First-principles data

Crystal & Space group & Case & Theory & Remark & Result & observed \\
\hline
monoclinic C$_4$H$_6$Se$_4$ & P2$_1$/c, monoclinic & - & r²SCAN+SOC & - & calculated band gap 0.00 eV & - \\
orthorhombic Ca$_3$Mn$_2$CoRu$_3$Sb$_6$ & F222, orthorhombic & - & WC & doubtful: it includes the strain energy of another functional's geometry & ΔH$_f$ -0.22 eV atom⁻¹ & - \\
tetragonal YCu$_2$AlIn & I4mm, tetragonal & pressurized to 5 GPa & r²SCAN-L & - & calculated band gap 0.00 eV & - \\
tetragonal TiW$_2$Cu & P4mm, tetragonal & - & EAM (force field) & doubtful: it relaxed to a cell whose proportions differ from the given one's by over 8% & G$_H$ 87.40 GPa; Young's modulus (Voigt–Reuss–Hill average) 226.6 GPa; elastic stiffness coefficient c$_{11}$ 300.7 GPa; elastic stiffness coefficient c$_{12}$ 136.3 GPa; elastic stiffness coefficient c$_{13}$ 145.5 GPa; elastic stiffness coefficient c$_{33}$ 224.9 GPa & - \\
triclinic C$_8$H$_9$NOS & P$\bar{1}$, triclinic & pressurized to 3 GPa & GW (G₀W₀@r²SCAN) & - & calculated minimum direct band gap 5.574 eV & - \\
trigonal Nb$_2$MoReSe$_8$ & P3m1, trigonal & - & r2SCAN & - & density of states within about 0.4 eV of the Fermi energy 0.507 states/eV per atom & - \\
tetragonal LaFeIrSi$_2$ & I$\bar{4}$m2, tetragonal & - & MACE-MPA-0 (machine-learned potential) & - & frequency of the lowest Γ-point optical mode (negative values denote imaginary frequencies) 109.4 cm⁻¹ & - \\
monoclinic NaFeHfTe$_4$ & Cm, monoclinic & - & PBEsol & - & density of states within about 0.2 eV of the Fermi energy 0.489 states/eV per atom; spin polarization around the Fermi energy -59.35 %; maximum atom-resolved spin moment 0.635 μB & - \\
hexagonal ScAl$_2$B$_6$ & P6/mmm, hexagonal & - & PBEsol & - & reflectivity at 589 nm 43.46 %; refractive index n (λ = 589 nm) 3.062; extinction coefficient k at 589 nm 2.272; refractive index n (λ = 193 nm) 2.175; extinction coefficient k at 193 nm 2.719 & - \\
orthorhombic TaWIr$_3$Co$_3$ & Amm2, orthorhombic & pressurized to 5 GPa & PET-OMat-S (machine-learned potential) & - & mean atomic volume 13.3 Å³/atom & - \\
Au4B & R-3m & - & PET-OMAD-S (machine-learned potential) & - & ΔH$_f$ 0.22 eV atom⁻¹ & - \\
tetragonal TaV$_7$ & I4/mmm, tetragonal & pressurized to 4 GPa & r2SCAN & - & lattice constant a 4.248 Å; cell parameter along the c axis 12.07 Å; theoretical density 8.193 g/cm^3; nearest-neighbor distance averaged over all atoms 2.579 Å; d$_{min}$(Ta–first shell) 2.642 Å; longest Ta bond length in the first coordination shell 2.642 Å & - \\
cubic Ca$_3$ZnO & Pm$\bar{3}$m, cubic & under biaxial strain of -1% in the (110) plane & MACE-MPA-0 (machine-learned potential) & - & mean atomic volume 22.5 Å³/atom & - \\
Cu3SbS4 & P-43m & -2% biaxial strain in the (110) plane & r2SCAN & - & mean atomic volume 20.9 Å³/atom & unstrained Cu3SbS4 (I-42m): volume = 19.49 Å³/atom (diffraction) \\
monoclinic MgZn$_2$InGaO$_6$ & Pm, monoclinic & - & AM05 & - & calculated minimum direct band gap 1.115 eV & - \\
tetragonal La$_2$HfRh$_4$Ge$_3$ & P$\bar{4}$m2, tetragonal & under biaxial strain of -2% in the (100) plane & MACE-MPA-0 (machine-learned potential) & - & mean atomic volume 19.2 Å³/atom & - \\
orthorhombic Zr$_2$Mo$_2$CN$_3$ & Imm2, orthorhombic & uniaxially strained by -0.5% along [010] & r2SCAN & - & density of states within about 0.2 eV of the Fermi energy 0.447 states/eV per atom; strain energy per atom 0.566 meV per atom; σ$_{uniaxial}$ (tensile > 0) -2.798 GPa & - \\
rhombohedral CoPd$_5$ & R32, rhombohedral & pressurized to 3 GPa & MS-PBEl & - & calculated band gap 0.00 eV & - \\
double perovskite barium iron molybdate & No. 225 & -0.8% biaxial strain in the (110) plane & r2SCAN & - & calculated band gap 0.00 eV & - \\
rhombohedral WS$_2$ & - & - & PET-MAD-S 1.6+D3(BJ) (machine-learned potential) & - & mean atomic volume 17.9 Å³/atom & volume = 17.74 Å³/atom (diffraction) \\
orthorhombic MnNi$_5$ & Cmmm, orthorhombic & - & MEAM (force field) & - & G$_H$ 78.49 GPa; Young's modulus (Voigt–Reuss–Hill average) 205.7 GPa; Hill-averaged Poisson ratio 0.310; longitudinal sound velocity v$_l$ (polycrystalline) 5.752 km/s; S-wave velocity of the polycrystalline material 3.015 km/s; elastic-constant Debye temperature T$_D$ 449.2 K & - \\
FePt2Pd & Pmmm & - & HSE06 & - & density of states within about 0.2 eV of the Fermi energy 0.348 states/eV per atom; spin polarization around the Fermi energy -19.97 %; maximum atom-resolved spin moment 3.730 μB & - \\
monoclinic Mg$_2$V$_3$O$_8$ & C2/m, monoclinic & under biaxial strain of +3% in the (001) plane & PBEsol & - & total magnetic moment per atom 0.08 Bohr magnetons per atom & - \\
monoclinic Ti$_{10}$PdPt & C2/m, monoclinic & - & LDA & - & density of states within about 0.4 eV of the Fermi energy 1.454 states/eV per atom & - \\